1. WSi2 in Fddd: MACE-MPA-0 (machine-learned potential) average volume per atom 13.4 Å3/atom; vs experiment: WSi2 (I4/mmm): volume 13.48 Å³/atom (diffraction)
2. Cu₂HgSnSe₃Te in Cm, #8, -1% equibiaxial strain in (010): r²SCAN+D3(BJ)-ATM average volume per atom 25.4 Å3/atom
3. Pt₂SeS in Fmmm, #69: hybrid DFT (HSE06) average volume per atom 20.1 Å3/atom
4. Ta₂AuMg in P4/mmm, #123: hybrid DFT (HSE06) average volume per atom 18.0 Å3/atom
5. CsGaTe2 in P-1: DFT (PBEsol) average volume per atom 39.7 Å3/atom; vs experiment: CsGaTe2 (C2/c): volume 38.40 Å³/atom (diffraction)
6. SnHfO3 in R-3c: MACE-MPA-0 (machine-learned potential) average volume per atom 14.0 Å3/atom
7. Zr₂PdSi₂ in C2/m, #12: PET-OMat-S (machine-learned potential) average volume per atom 17.2 Å3/atom
8. In2Al3P2As3 in R3m: DFT (r2SCAN) average volume per atom 24.0 Å3/atom
9. Cs₂CaICl₃ in Immm, #71: DFT (PBEsol) average volume per atom 39.7 Å3/atom
10. ZnS in R3m, #160, +3% equibiaxial strain in (0001): DFT (PBEsol) average volume per atom 20.0 Å3/atom; vs experiment: unstrained ZnS (P63mc): volume 19.81 Å³/atom (diffraction)
11. D1a WNi₄: hybrid DFT (HSE06) average volume per atom 11.3 Å3/atom; vs experiment: volume 11.67 Å³/atom (diffraction)
12. Ta₃W₅ in Im3̄m, #229: vdW-DF2 average volume per atom 17.8 Å3/atom